First-principles data

Calculations on AlAsN2Zr4 in P-6m2, no. 187 with DFT-PBEsol yield an elastic modulus C33 of 282.6 GPa, an elastic modulus C44 of 130.0 GPa, a ν (Hill average) of 0.237, a polycrystalline longitudinal elastic wave velocity vl of 6.759 km s⁻¹, a S-wave velocity of the polycrystalline material of 3.970 km s⁻¹ and a θD from elastic constants of 522.2 K.

Calculations on NTa2 in P6_3/mmc, no. 194 (in the Re2N lattice) with DFT-HSE06 yield a N(E) within ~0.2 eV of EF of 0.338 states/eV per atom.

With GW (G₀W₀@HSE06), we obtain for Cu2S3SeSnZn in P1, no. 1 (+1% [010] uniaxial strain) a calculated energy band gap of 1.00 eV.

Calculations on HfMgPtZn in F-43m, no. 216 (-1.5% (001) biaxial strain) with DFT (LDA) yield a N(E) within ~0.2 eV of EF of 0.415 states/eV per atom, an average Fermi velocity of 4.142 10⁵ m/s, an elastic strain energy of 3.056 meV per atom and an average in-plane stress (σxx + σyy)/2 (tensile > 0) of -2.180 GPa.

With MACE-MPA-0+D3(BJ) (machine-learned potential), we obtain for Al4As7In4N in R3m, no. 160 (at 1 gigapascals) a minimum optical phonon frequency ω_min at the Γ point (imaginary modes negative) of 23.36 cm⁻¹.

Calculations on ordered KBaAs0.25P0.75 in P-43m, no. 215 with DFT-PBEsol yield a formation enthalpy of -0.71 eV/atom.

With EAM (force field), we obtain for L12 Au3Cu (-1.5% [111] uniaxial strain) a cell volume per atom of 15.3 Å³ per atom. Experiment gives unstrained Au3Cu (Pm-3m) a volume of 15.58 Å³/atom (diffraction).

Calculations on PbSSe3Zn3 in Pmm2, no. 25 with AM05 (remark: doubtful: it includes the strain energy of another functional's geometry) yield a formation enthalpy of -0.51 eV/atom.